vacancy-ordered double perovskite Rb2ZrCl6
functional: GGA-PBEsol
Poisson's ratio (Hill average): 0.276
longitudinal speed of sound in a polycrystal: 2.680 km/s
transverse speed of sound in a polycrystal: 1.491 km/s
elastic Debye temperature: 161.5 K

3R-MoS2 (R3m), under biaxial strain of -3% in the (0001) plane, other dimensions fixed
functional: HSE06@PBE
theoretical band gap: 1.25 eV

CsH (Pm-3m)
functional: GW (G0W0 from PBE)
theoretical band gap: 4.49 eV
measured: CsH (Fm-3m): band gap = 4.4 eV (at zero pressure)

Ga5ScN6 (R3)
functional: r²SCAN
volume: 11.8 Å³ per atom

Mg3ZnO4 (Pm-3m), applied [001]–[110] shear of +0.75%
functional: GGA-PBEsol
static dielectric constant: 12.7

CoAuSi2 (Pmn2_1), ε_[100] = -2.4%, uniaxial
functional: SevenNet-0 (machine-learned potential)
remark: doubtful: it relaxed to a cell whose proportions differ from the given one's by over 8%
volume: 14.2 Å³ per atom

CdZnW2O8 (P2), +0.8% uniaxial strain along [001]
functional: CHGNet 0.3.0 (machine-learned potential)
energy relative to the unstrained cell: 0.312 meV/atom
uniaxial stress, positive in tension: 1.014 GPa

InGaAl2N4 (P-42m)
functional: PET-OMAD-S+D3(BJ) (machine-learned potential)
lowest optical phonon at the zone centre (negative if imaginary): 140.1 cm⁻¹

WMoN2 (Pmc21), +3% biaxial strain in the (100) plane
functional: r²SCAN
volume: 10.6 Å³ per atom

SnZnTe2 (R-3m), under an applied pressure of 2 GPa
functional: GGA-PBEsol
lattice constant a: 4.141 Å
lattice constant c: 20.53 Å
density: 7.176 g/cm³
mean distance to the nearest neighbour: 2.889 Å
shortest distance from Te to its first shell of neighbours: 2.833 Å
longest distance from Te to its first shell of neighbours: 3.055 Å

SnGeS3Se (Ima2)
functional: r²SCAN
lattice constant a: 7.541 Å
lattice constant b: 10.21 Å
lattice constant c: 7.050 Å
density: 4.485 g/cm³
mean distance to the nearest neighbour: 2.477 Å
shortest distance from Se to its first shell of neighbours: 2.562 Å

Pb2Hg3SeTe4 (Imm2), applied [001]–[100] shear of +2.4%
functional: GGA-PBEsol
energy relative to the unstrained cell: 0.418 meV/atom
shear stress: 0.161 GPa

InGaTe2 (I222), under biaxial strain of -1% in the (010) plane
functional: GGA-PBEsol
volume: 28.2 Å³ per atom

face-centered cubic Au
functional: PBE+D3(BJ)
bulk modulus: 165 GPa
measured: bulk modulus = 167 GPa (fcc, ultrasonic)

Sn3C3Si2 (P3m1)
functional: GGA-PBE
formation energy: 0.60 eV per atom

YIn2GaN4 (I4/mmm), on the lattice of YSc2GaN4
functional: r²SCAN
theoretical band gap: 0.83 eV

HfZrO4 (C2/m)
functional: r²SCAN
theoretical band gap: 4.05 eV

NiVF5 (C2/c)
functional: PBE+U
formation energy: -2.79 eV per atom

rock-salt SnTe (Fm-3m)
functional: GGA-PBEsol
volume: 31.0 Å³ per atom
measured: volume = 31.11 Å³/atom (diffraction)

NbW2Al (Fm-3m)
functional: SevenNet-l3i5 (machine-learned potential)
bulk modulus: 280 GPa

Rb2Zn3GeAs4 (C222), +2% biaxial strain in the (001) plane, other dimensions held
functional: PET-MAD-S 1.6 (machine-learned potential)
energy relative to the unstrained cell: 4.200 meV/atom
mean in-plane stress, positive in tension: 1.266 GPa

cubic perovskite KMgF3
functional: GGA-PBE
density: 3.019 g/cm³
mean distance to the nearest neighbour: 2.191 Å
lattice constant a: 4.046 Å
mean distance from the K site to its 12 nearest neighbours: 2.861 Å
measured: density = 3.2 g/cm³, a = 4.01 Å (E2_1 (perovskite type))

MnFeCoNi (Pmmm), on the lattice of MnFePtNi
functional: GGA-PBEsol
magnetic moment: 2.16 μB per atom
measured: unstrained MnFeCoNi (fcc, Fm-3m): saturation moment per atom = 0.19 μB (as-cast, not at 0 K)

rutile (TiO2)
functional: LDA
static dielectric constant: 179.7
measured: static permittivity = 90 (rutile, microwave substrate)